In the lab, WN (P-6m2) shows a = 2.89, c = 2.83 Å (diffraction) and a density of 15940 kg/m³ (hexagonal).
Q: What does DFT-r2SCAN give for WC-type tungsten mononitride?
A: The lattice parameter a is 2.860 Å, the c-axis length is 2.894 Å, the ρ is 16.02 g/cm³, the average nearest-neighbor distance is 2.196 Å and the average distance between W and its 6 nearest neighbours is 2.196 Å.

Q: What does DFT-r2SCAN give for tetragonal intermetallic Ti2Cr [#139]?
A: The volume per atom is 15 Å^3/atom.